LDA run on intermetallic WMoCo2 [Cmmm, No. 65] finished: average volume per atom = 12.3 Å3/atom
PBE+D3(BJ) run on SiCO4 [Cmmm] finished: computed VBM–CBM gap = 1.97 eV
PBEsol run on tungsten iron nickel boride W4FeNiB4 [C2/m, No. 12], (100) in-plane biaxial strain of -1.5% finished: longest Ni bond length in the first coordination shell = 2.071 angstrom, out-of-plane strain normal to (100) = 1.153 %
PBE run on lutetium scandium manganese oxide LuScMn2O6 [P-3m1, No. 164] (remark: doubtful: it includes the strain energy of another functional's geometry) finished: formation energy = -2.53 eV per atom
optB88-vdW run on hafnium zirconium carbide HfZrC2 [R-3m, No. 166], +3% shear deformation between [1-100] and [0001] finished: electronic DOS in a window of about ±0.2 eV centered on the Fermi energy = 0.143 states/eV per atom, energy difference ΔE with respect to the unstrained lattice = 6.685 meV atom⁻¹, shear component of the stress tensor = 5.570 GPa
MACE-MPA-0 (machine-learned potential) run on intermetallic CoAg [Amm2, No. 38] finished: average volume per atom = 14.7 Å3/atom
PBE run on AuTe2Cl [Cmcm, No. 63], +0.5% uniaxial strain parallel to [100] finished: unit-cell parameter a = 4.136 angstrom, b = 12.54 angstrom, unit-cell edge length c = 8.748 angstrom, ρ_calc = 7.138 g/cm^3, nearest-neighbor distance averaged over all atoms = 2.851 angstrom, shortest Cl–neighbor distance in the first coordination shell = 3.243 angstrom [experimental value: AuTe2Cl (Cmcm): a = 4.02, b = 11.867, c = 8.773 Å (diffraction, on the paper's own axes)]
BLYP run on Zr3Te2S [R32], +0.8% biaxial strain in the (0001) plane finished: average volume per atom = 23.8 Å3/atom
LDA run on nickel [Im-3m, No. 229] finished: average volume per atom = 10.1 Å3/atom [experimental value: Ni (Fm-3m): volume 10.94 Å³/atom (diffraction)]
PBE run on boron nitride, two-dimensional structure, uniaxial Δa/a_0 = -1.2%, with a the shortest lattice vector finished: E_vac − E_CBM = 1.21 eV
PBEsol run on tantalum niobium carbide TaNbC2 [P4/mmm, No. 123], (110) in-plane biaxial strain of +2% finished: out-of-plane strain normal to (110) = -0.751 %
PBE+U run on silver thallium manganese fluoride Ag2Tl3MnF9 [Pmc21, No. 26] finished: formation energy = -2.02 eV per atom
PBEsol run on intermetallic PdInSn2 [P-3m1, No. 164], biaxially strained by +2.4% in the (10-10) plane, cell otherwise fixed finished: nearest-neighbor distance averaged over all atoms = 2.786 angstrom, shortest Pd–neighbor distance in the first coordination shell = 2.776 angstrom, longest Pd bond length in the first coordination shell = 2.809 angstrom
rVV10 run on WMoSTe3 [P3m1], -1.2% uniaxial strain along [1-100] finished: average volume per atom = 24.1 Å3/atom
PBEsol run on TaNb2N3 [C2/m] finished: computed VBM–CBM gap = 0.00 eV
PET-OMat-S+D3(BJ) (machine-learned potential) run on cadmium manganese telluride CdMnTe2 [Cm, No. 8] finished: average volume per atom = 32.5 Å3/atom
PET-MAD-S 1.6 (machine-learned potential) run on GaAlAs2 [F-43m] finished: average volume per atom = 22.9 Å3/atom
PBEsol run on titanium niobium nitride TiNbN2 [C2/m, No. 12], biaxially strained by -3% in the (001) plane, cell otherwise fixed finished: nearest-neighbor distance averaged over all atoms = 2.061 angstrom, shortest Ti–neighbor distance in the first coordination shell = 2.028 angstrom, longest Ti bond length in the first coordination shell = 2.086 angstrom
MACE-MPA-0 (machine-learned potential) run on elemental sodium [C2/m, No. 12] finished: average volume per atom = 36.5 Å3/atom [experimental value: Na (Im-3m): volume 37.98 Å³/atom (78 K, diffraction)]
rev-vdW-DF2 run on TiTeSe [P3m1, No. 156], constrained to the PdTeSe lattice finished: nearest-neighbor distance averaged over all atoms = 2.609 angstrom, average distance from the Ti site to its 6 nearest neighbors = 2.647 angstrom
WC run on Ge5SiN8 [R-3m] finished: directionally averaged hole effective mass (harmonic mean) = 0.760 m0
GFN1-xTB (tight binding) run on W4S7Te [Cm, No. 8], ε = +1.6% along [100], all other strain components zero finished: electron band mass = 0.96 m0
SevenNet-l3i5 (machine-learned potential) run on CSi2O6 [C2, No. 5] (remark: without LO-TO splitting) finished: top zone-centre optical mode = 1149 cm⁻¹
MACE-MPA-0 (machine-learned potential) run on barium strontium tin oxide Ba2SrSn3O9 [Cmmm, No. 65] finished: formation energy = -2.33 eV per atom
LDA run on cadmium zinc telluride CdZnTe2 [P3m1, No. 156] finished: computed E_g (direct) = 0.823 eV
GLLB-SC run on lithium metaarsenate [R-3c, No. 167], (0001) in-plane biaxial strain of +0.5% finished: computed E_g (direct) = 4.984 eV
r2SCAN+rVV10 run on InB3N4 [P-6m2, No. 187] finished: electronic DOS in a window of about ±0.2 eV centered on the Fermi energy = 0.078 states/eV per atom
PBE+U run on NaSbCrO4 [P4322] finished: maximum site-projected spin moment = 3.720 Bohr magnetons
r2SCAN run on intermetallic NiPt [P-6m2, No. 187] (remark: doubtful: it includes the strain energy of another functional's geometry) finished: formation energy = -0.03 eV per atom [experimental value: NiPt (P4/mmm): formation enthalpy -19 kJ/mol (298 K, calorimetry)]
optB88-vdW run on intermetallic YPb3 [Pm-3m, No. 221] finished: mean magnitude of the group velocity on the Fermi surface = 5.741 10⁵ m/s, Voigt–Reuss–Hill shear modulus = 10.19 GPa, modulus of elasticity (Hill average) = 28.69 GPa, elastic modulus C11 = 57.10 GPa, elastic modulus C12 = 49.28 GPa, elastic modulus C44 = 18.93 GPa
r2SCAN run on cobalt monoaluminide [Pm-3m, No. 221], constrained to the RhAl lattice (remark: doubtful) finished: spin polarisation in the vicinity of the Fermi level = 43.34 %
LDA run on iron monosulfide [P4/nmm, No. 129] finished: electronic DOS in a window of about ±0.2 eV centered on the Fermi energy = 0.535 states/eV per atom, mean magnitude of the group velocity on the Fermi surface = 3.098 10⁵ m/s